Calculated properties

| Compound | Symmetry | System | Method | Remark | Result | observed |
|---|---|---|---|---|---|---|
| monoclinic Sc$_6$Bi$_2$SbTe$_3$ | C2/m | - | PET-OMat-S (machine-learned potential) | - | energy of formation -0.9 eV per atom | - |
| cubic NaAg$_2$AlF$_6$ (sodium silver aluminum fluoride) | Fm-3m | - | r2SCAN | doubtful | hole mass (harmonic mean over directions) 3.506 m_e | - |
| trigonal WSn$_2$PtTe$_8$ (tungsten tin platinum telluride) | P3m1 | - | vdW-DF2 | doubtful: it includes the strain energy of another functional's geometry | energy of formation 0.1 eV per atom | - |
| orthorhombic Ca$_2$RuO$_4$ (calcium ruthenium oxide) | Cmce | pressure: 8 GPa | BLYP | - | net moment 0.2 μB per atom | - |
| monoclinic C$_6$H$_{10}$F$_6$N$_2$Si | P2/c | - | r2SCAN+rVV10 | - | volume 9 Å³ per atom | volume 9.40 Å³/atom (100 K, diffraction) |
| cubic KMnCl$_3$ (potassium manganese chloride) | Pm-3m | - | HSE06 | - | lattice constant a 5.040 Å; density 2.599 g/cm³; mean distance to the nearest neighbour 2.729 Å; shortest distance from Cl to its first shell of neighbours 2.520 Å; longest distance from Cl to its first shell of neighbours 2.520 Å | KMnCl3 (tetragonal perovskite): density 2.67 g/cm³ (flotation in toluene) |
| LaAu2Li2 | I4/mmm | -1.6% biaxial strain in the (001) plane | r2SCAN | - | volume 21 Å³ per atom | - |
| Ti2Mo8AlNi | P-1 | at 6 GPa | PBEsol | - | density of states within about 0.4 eV of the Fermi level 0.947 states/eV per atom | - |
| cubic intermetallic MgLa$_3$Ru | Pm-3m | - | r2SCAN | - | density of states within about 0.2 eV of the Fermi level 0.905 states/eV per atom | - |
| tetragonal ordered Sr$_2$Zn$_{0.5}$Cd$_{0.5}$Ge$_2$OS$_6$ | P-4 | - | HSE12s | doubtful | hole mass (harmonic mean over directions) 1.628 m_e | - |
| tetragonal intermetallic Sc$_3$TaCo$_4$ | P4/mmm | - | PBEsol | - | density of states within about 0.2 eV of the Fermi level 0.889 states/eV per atom | - |
| orthorhombic intermetallic Ti$_5$Co$_6$Ni | Immm | applied [010]–[100] shear of +0.75% | OFR2 | - | density of states within about 0.4 eV of the Fermi level 0.787 states/eV per atom | - |
| FeGa2 | Fddd | - | optB88-vdW | doubtful: it includes the strain energy of another functional's geometry | energy of formation 0.0 eV per atom | - |
| cubic intermetallic Ba$_4$Ni | Pm-3m | - | r2SCAN+rVV10 | doubtful: it includes the strain energy of another functional's geometry | energy of formation 0.1 eV per atom | - |
| tetragonal CsMgP (cesium magnesium phosphide) | P4/nmm | - | MACE-MPA-0 (machine-learned potential) | - | volume 30 Å³ per atom | - |
| Si4CSn2Ge | P1 | - | optPBE-vdW | doubtful: it includes the strain energy of another functional's geometry | energy relative to the Cm order with 100% unlike pairs -88.12 meV/atom | - |
| rhombohedral intermetallic W$_2$RuCo$_3$ | R-3m | at the lattice parameters of Nb$_2$RuCo$_3$ | PBEsol | - | density of states within about 0.2 eV of the Fermi level 1.536 states/eV per atom; spin polarisation near the Fermi level -17.96 %; largest spin moment on one atom 0.740 μB | - |
| TiVPd10 | C2/m | - | PBEsol | - | density of states within about 0.4 eV of the Fermi level 0.876 states/eV per atom; spin polarisation near the Fermi level 12.50 %; largest spin moment on one atom 0.580 μB | - |
| HfTiZr2O2 | Pm | Pm order with 62% unlike pairs | PBEsol+DMFT | - | largest lasting moment of a d shell in the paramagnet 0.058 μB; largest instantaneous moment of a d shell 1.512 μB; mass enhancement of the quasiparticles 1.078 | - |
| rhombohedral ordered Mg$_{0.5}$Zn$_{0.5}$NbPt$_2$ | R-3m | - | r2SCAN+SOC | - | volume 16 Å³ per atom | - |
| monoclinic CaTiBr$_5$ (calcium titanium bromide) | C2/c | - | r2SCAN | - | volume 32 Å³ per atom | - |
| triclinic BaAu$_2$SnTe$_3$Se | P1 | - | PBEsol | - | energy of formation -0.5 eV per atom | - |
| cubic Rb$_2$TaBr$_6$ (rubidium tantalum bromide) | Fm-3m | at the lattice parameters of K$_2$TaBr$_6$ | r2SCAN | - | density of states within about 0.2 eV of the Fermi level 0.983 states/eV per atom | - |
| rhombohedral KYNi$_6$O$_8$ (potassium yttrium nickel oxide) | R-3 | - | r2SCAN | - | largest spin moment on one atom 0.090 μB | - |
| hexagonal Mn$_2$P (manganese phosphide) | P6$_3$/mmc | - | PBEsol+DMFT | - | largest lasting moment of a d shell in the paramagnet 0.520 μB; largest instantaneous moment of a d shell 2.040 μB; mass enhancement of the quasiparticles 1.703 | - |
| ilmenite NiTiO3 | R-3 | - | HSE06 | - | lattice constant a 5.026 Å; lattice constant c 13.79 Å; density 5.102 g/cm³; mean distance to the nearest neighbour 1.898 Å; shortest distance from Ti to its first shell of neighbours 1.860 Å; longest distance from Ti to its first shell of neighbours 2.091 Å | a = 5.044, c = 13.819 Å (ilmenite), density 5.097 g/cm³ |
| monoclinic C$_{26}$H$_{16}$O$_2$ | P2$_1$/c | (010) in-plane biaxial strain of +3%, no out-of-plane cell relaxation | B1WC | - | theoretical band gap 2.8 eV | - |
| orthorhombic ordered In$_{0.5}$Ga$_{0.5}$P$_{0.5}$As$_{0.5}$ | Pmm2 | - | HSE06 | - | volume 24 Å³ per atom | - |
| monoclinic intermetallic Y$_2$CoIr$_2$Rh | C2/m | - | LDA | doubtful: it includes the strain energy of another functional's geometry | energy of formation -0.7 eV per atom | - |
| trigonal CaMnF$_6$ (calcium manganese fluoride) | P312 | - | PBEsol | - | shear modulus (Hill average) 18.70 GPa; Young's modulus (Hill average) 49.03 GPa; largest spin moment on one atom 2.684 μB; energy relative to the R-3 structure 9.17 meV/atom; Poisson's ratio (Hill average) 0.311; longitudinal speed of sound in a polycrystal 4.621 km/s | - |
| ThSi2-type YSi$_2$ | - | (110) in-plane biaxial strain of +1%, no out-of-plane cell relaxation | vdW-DF3-opt2 | - | theoretical band gap 0.0 eV | unstrained YSi2 (phase not stated): band gap 0 eV (metallic, no gap) |
| rhombohedral ordered ZnS$_{0.75}$Te$_{0.25}$ | R3m | pressure: 6 GPa | Stillinger-Weber (force field) | - | volume 21 Å³ per atom | - |